Calculated properties

crystal  space group  system  theory  remark  result  expt.
Pt3PdGeSi3  Pm, No. 6  -1% uniaxial strain along [100]  LDA  -  density of states within about 0.2 eV of the Fermi level 0.235 states/eV per atom; energy relative to the unstrained cell 0.782 meV/atom; uniaxial stress, positive in tension -1.659 GPa  -
CuGaCl4  Cmmm, No. 65  at 2 GPa  MS2  doubtful  electron effective mass 0.50 electron masses  -
stannite-type Ag2ZnSnS4  -  +5.4% shear strain between [110] and [001]  PBEsol  -  lowest optical phonon at the zone centre (negative if imaginary) 36.71 cm⁻¹  -
B2NP  Pmm2, No. 25  -  HSE06@PBE  -  calculated band gap 2.01 eV  -
CaBi2SnO6  R-3, No. 148  -  SCAN  doubtful  hole mass (harmonic mean over directions) 3.836 m_e  -
Mo5Cr2  Fmmm, No. 69  -  revPBE  -  density of states within about 0.2 eV of the Fermi level 0.734 states/eV per atom  -
PdCdSb3  I4mm, No. 107  -  PET-OMat-S (machine-learned potential)  doubtful: it includes the strain energy of another functional's geometry  formation energy 0.02 eV per atom  -
In2AlP2As  P3m1, No. 156  -  r2SCAN  -  shear modulus (Hill average) 36.57 GPa; Young's modulus (Hill average) 93.53 GPa; elastic constant C11 124.6 GPa; elastic constant C12 46.28 GPa; elastic constant C13 38.12 GPa  -
CdAl2HfO6  P-3m1, No. 164  -  PBE  without LO-TO splitting  highest zone-center phonon 915 cm⁻¹  -
TiSe2  -  sheet  HSEsol  doubtful: this k-mesh is coarse for a metal  work function 5.24 eV  -
Ba3MgNb2O9  P-3m1  -1.2% uniaxial strain along [0001]  r2SCAN  -  volume 13.6 Å³ per atom  unstrained Ba3MgNb2O9 (P-3m1): volume 13.64 Å³/atom (diffraction)
Fe2WMoO8  P2, No. 3  -0.8% biaxial strain in the (010) plane  PBE  -  volume 11.0 Å³ per atom  -
Al2O3  R-3, No. 148  +2% uniaxial strain along [0001], other dimensions held  r2SCAN  -  mean electronic relative permittivity 2.972; long-wavelength refractive index (mean over directions) 1.724; birefringence (extraordinary less ordinary index) -0.032  unstrained Al2O3 (R-3c): electronic permittivity 3.1 (single crystal, 300 K); unstrained Al2O3 (corundum, R-3c): refractive index 1.77 (298 K), size of the birefringence 0.008 (single crystal, visible)
LaBiGa2O6  R3, No. 146  -  SevenNet-0+D3(BJ) (machine-learned potential)  -  elastic constant C44 62.06 GPa; Poisson's ratio (Hill average) 0.298; longitudinal speed of sound in a polycrystal 5.303 km/s; transverse speed of sound in a polycrystal 2.842 km/s; elastic Debye temperature 412.4 K  -
AlAs  -  +4.5% uniaxial strain along [001]  PBE+D3(BJ)  -  lowest optical phonon at the zone centre (negative if imaginary) 349.3 cm⁻¹; mean electronic relative permittivity 9.515  unstrained AlAs (F-43m): electronic permittivity 8.16
LaScAl2O6  I-42m, No. 121  -  SevenNet-l3i5 (machine-learned potential)  without LO-TO splitting  highest zone-center phonon 726 cm⁻¹  -
B2 TiRu  Pm-3m  -  PBEsol+SOC  -  density of states within about 0.2 eV of the Fermi level 0.260 states/eV per atom; mean Fermi velocity 6.874 10⁵ m/s  -
BaMgC2O6  R-3m, No. 166  -  PBE  without LO-TO splitting  highest zone-center phonon 1419 cm⁻¹  -
Zn4GeSiO8  I-4, No. 82  -1% uniaxial strain along [110]  PBE  doubtful  hole mass (harmonic mean over directions) 3.235 m_e  -
InAlPAs  R3m, No. 160  -1.5% biaxial strain in the (0001) plane  GFN1-xTB (tight binding)  -  volume 23.2 Å³ per atom  -
Zr2N2O  P21/m, No. 11  started as P-1  PBE  -  energy relative to the P21/m structure 0.00 meV/atom  -
Ta2NbTiSi4  Pmm2, No. 25  -  PET-OMAD-S (machine-learned potential)  -  formation energy -0.44 eV per atom  -
2H-CuInO2  -  -  PBE  -  calculated smallest direct gap 0.665 eV  -
TaMoC2  P4/mmm, No. 123  -  AM05  -  volume 10.5 Å³ per atom  -